We ran WC on orthorhombic AlGa2N3 (Cmc2_1) and found that its average volume per atom is 11.2 Å³ per atom.
When rhombohedral Y4GaSb (R-3m) is calculated with GGA-PBEsol, the average volume per atom is 28.6 Å³ per atom.
When β-Si3N4 (initial structure: P63) is calculated with GGA-PBEsol, the average volume per atom is 10.5 Å³ per atom. When it is measured, the volume is 10.39 Å³/atom (200 K, diffraction).
When cubic LiZnAuSn (F-43m) is calculated with GGA-PBEsol, the average volume per atom is 17.2 Å³ per atom.
When Rb2InGaSe4 (I-42m) is calculated with MACE-MPA-0 (machine-learned potential), the average volume per atom is 31.7 Å³ per atom.
We ran MACE-MPA-0 (machine-learned potential) on FeTaO4 (F222) and found that its average volume per atom is 12.9 Å³ per atom.
When tetragonal ScGaAlN3 (I4mm) (under biaxial strain of -3% in the (001) plane) is calculated with DFT-LDA, the average volume per atom is 9.2 Å³ per atom.
When HfSi3C2Ge2 (P3m1) is calculated with PET-OMat-S (machine-learned potential), the average volume per atom is 15.2 Å³ per atom.
When monoclinic TiPt3Si4 (Pm) (at 1.5 GPa) is calculated with PET-OMAD-S (machine-learned potential), the average volume per atom is 14.8 Å³ per atom.
We ran SevenNet-l3i5 (machine-learned potential) on tetragonal TiNbN2 (P4/mmm) and found that its average volume per atom is 10.4 Å³ per atom.
We ran PET-OMat-S (machine-learned potential) on monoclinic PtNiGe2 (P2_1/m) (under biaxial strain of +0.5% in the (001) plane) and found that its average volume per atom is 15.4 Å³ per atom.
We ran GGA-PBE on HfGeTi2O8 (P422) (at 15 GPa) and found that its average volume per atom is 9.5 Å³ per atom.
When trigonal Na3LiS4 (P-3m1) (under biaxial strain of +2.4% in the (0001) plane) is calculated with DFT-LDA, the average volume per atom is 19.9 Å³ per atom.
When Zr3Si3N8 (P-6) is calculated with PET-OMAD-S+D3(BJ) (machine-learned potential), the average volume per atom is 13.0 Å³ per atom.
We ran PET-OMat-S (machine-learned potential) on orthorhombic NbW4 (Fmmm) (uniaxial strain ∥ [010]: -1%) and found that its average volume per atom is 16.5 Å³ per atom.
We ran r²SCAN on tetragonal Ru2PtNi (P4mm) and found that its average volume per atom is 13.3 Å³ per atom.